First-principles data

crystal  symmetry  case  measured  method  remark  result
trigonal GaAlInP3  P3m1  -  -  r2SCAN  -  ΔH_f -0.52 eV per atom
trigonal Na6S5O  P31m  -1.5% (0001) biaxial strain  -  PBEsol  -  volume 20.2 Å³/atom
VSeTe  -  2D sheet, at the lattice parameters of MoSeTe  -  PBE  doubtful  IP 5.36 eV
trigonal Cu2In2Bi  P3m1  -  -  revPBE  -  average DOS within approximately ±0.2 eV of the Fermi level 0.394 states/eV per atom
tetragonal La2SbO2  I4/mmm  -  -  LDA  doubtful: it includes the strain energy of another functional's geometry  ΔH_f -2.85 eV per atom
fcc Pd  -  -  shear modulus 43.6 GPa (fcc, 298 K, annealed), Young's modulus 124 GPa (fcc), C11 234 GPa, C12 171 GPa (fcc, single crystal)  LDA  -  average DOS within approximately ±0.2 eV of the Fermi level 2.059 states/eV per atom; mean Fermi velocity ⟨v_F⟩ 3.034 10⁵ m/s; Hill shear modulus 62.12 GPa; E_Hill 171.1 GPa; elastic stiffness c11 275.3 GPa; elastic stiffness c12 210.8 GPa
monoclinic ordered GaAs0.6Sb0.4  Cm  -3.6% (001) biaxial strain, out-of-plane dimension fixed  -  MACE-MPA-0 (machine-learned potential)  -  E_strain 28.41 meV atom⁻¹; mean in-plane stress σ_∥ (positive = tensile) -5.345 GPa
alpha-Ti  -  -  volume 17.66 Å³/atom (diffraction)  MEAM (force field)  -  volume 17.6 Å³/atom
monoclinic Y6ScInN8  C2/m  uniaxial strain ∥ [100]: +3%  -  PBEsol  -  hole effective mass (harmonic mean over directions) 0.516 m₀; E_strain 11.29 meV atom⁻¹; uniaxial tensile stress (negative in compression) 9.002 GPa
rhombohedral CoO  R3m  -3% (0001) biaxial strain  -  WC  doubtful: the cells may differ in a second way, such as a distortion that only some of them made, so their differences needn't come from the stated change  magnetic moment per atom 0.02 Bohr magnetons per atom
Sr2H2ClBr  P4mm  at 8 GPa  -  GW (G0W0 from LDA)  -  calculated E_gap 5.26 eV
tetragonal KBaInP2  P-4m2  -  -  PET-OMAD-S (machine-learned potential)  -  volume 37.3 Å³/atom
ZrMoSe2Te2  -  2D sheet, at the lattice parameters of ZrVSe2Te2  -  PBEsol  doubtful  WF 4.68 eV
orthorhombic GeSi2O6  C222  at a pressure of 12 GPa  -  r2SCANh  -  calculated E_gap 6.11 eV
tetragonal Pb2SnTiO6  P4/mmm  -  -  SevenNet-l3i5 (machine-learned potential)  -  elastic stiffness c44 72.41 GPa
hexagonal CoAg  P-6m2  -  -  PBEsol  -  theoretical density 10.03 g/cm3; average distance from each atom to its closest neighbor 2.667 Å; unit cell dimension a 2.667 Å; c 4.485 Å; mean bond length between the Ag site and its 12 nearest neighbours 2.694 Å